Crystal, Symmetry, Theory, Remark, Result, observed
PtSe2, "P-3m1, #164", r2SCAN+D3, -, volume 21.0 Å³ per atom, volume 20.18 Å³/atom (diffraction)
ThCr2Si2-type BaPd2As2, -, B3LYP, -, formation energy -0.80 eV per atom, -
MnPS3, C2/m, r2SCAN+D3, D3 may have made this false, lattice constant a 6.019 Å; lattice constant b 10.431 Å; lattice constant c 6.749 Å; cell angle β 107.10 degrees, "a = 6.083, b = 10.534, c = 6.801 Å (powder XRD refinement, on the paper's own axes)"
Os2Si3, "Pbcn, #60", vdW-DF2, -, formation energy -0.15 eV per atom, formation enthalpy -49.5 kcal/mol (298 K)
α-Dy2S3, -, HSE06+D3, 4f levels left out, computed band gap 1.35 eV, band gap 1.77 eV (orthorhombic)
TlBiS2, "R-3m, #166", BLYP, -, formation energy -0.44 eV per atom, -
CrB, Cmcm, optB88-vdW, -, volume 8.4 Å³ per atom, volume 8.55 Å³/atom (diffraction)
melonite (NiTe2), -, DFT (r2SCAN), -, lattice constant a 3.861 Å; lattice constant c 5.430 Å, "a = 3.86, c = 5.28 Å (C6)"